First-principles data

Compound & Symmetry & System & Theory & Remark & Result & measured \\
\hline
Rb2Cu2TiS4 & P42/mcm & - & HSE06 hybrid DFT & - & volume 23.6 Å³/atom & volume = 22.95 Å³/atom (153 K, diffraction) \\
hemimorphite (Zn4Si2O7(OH)2·H2O) & - & - & RPBE & - & bulk modulus 72 GPa & bulk modulus = 74 GPa (orthorhombic hemimorphite, Brillouin spectroscopy) \\
TlCr5Se8 & C2/m & - & revTPSS & - & energy of formation -0.59 eV/atom & - \\
MnAl2O4 spinel & Fd-3m & - & PBE0 & - & spin moment of Mn 4.01 μB & ordered moment = 3.7 μB (spinel, for Mn, neutron diffraction) \\
CuAl2-type Fe2B & - & - & rev-vdW-DF2 & - & spin moment of Fe 1.79 μB & ordered moment = 1.9 μB (tetragonal CuAl2-type, for Fe) \\
spinel ZnGa2O4 & Fd-3m & - & DFT (PBE) & - & volume 10.8 Å³/atom & - \\
KV4O10 & Cmcm & - & r2SCAN meta-GGA & - & volume 13.2 Å³/atom & volume = 13.26 Å³/atom (diffraction) \\
Tl3AsS4 fangite & - & - & RPBE & it relaxed far from the starting structure & lattice constant a 9.978 Å; lattice constant b 12.371 Å; lattice constant c 9.698 Å & a = 8.894, b = 10.855, c = 9.079 Å (diffraction, on the paper's own axes) \\
CrCl2 & Pnnm & - & DFT (PBEsol) & - & volume 21.5 Å³/atom & volume = 22.88 Å³/atom (diffraction) \\
Tl-2212 (Tl2Ba2CaCu2O8) & - & - & optB88-vdW & - & energy of formation -1.75 eV/atom & - \\
Ba4Ge3S9Cl2 & P63 & - & r2SCAN meta-GGA & - & volume 28.6 Å³/atom & volume = 27.96 Å³/atom (293 K, diffraction) \\
chalcostibite CuSbS2 & Pnma & on the r2SCAN+rVV10 structure & r2SCAN meta-GGA & of the electrons alone, at long wavelengths & refractive index 3.51; birefringence 0.180 & - \\
fcc Ir & - & - & DFT (PBE) & - & elastic constant C33 586 GPa; elastic constant C44 256 GPa; elastic constant C66 256 GPa & C44 = 256 GPa (single crystal, 300 K) \\
infinite-layer LaNiO2 & - & - & B3LYP & - & bulk modulus 145 GPa & - \\
Eu3Sb4S9 & Pnma & - & r2SCANh & - & volume 24.8 Å³/atom & volume = 24.77 Å³/atom (diffraction) \\
RuGa2 & Fddd & - & RPBE & - & lattice constant a 4.822 Å; lattice constant b 8.336 Å; lattice constant c 8.815 Å & a = 8.19, c = 8.712 Å (orthorhombic TiSi2 type, ceramic, powder XRD, on the paper's own axes) \\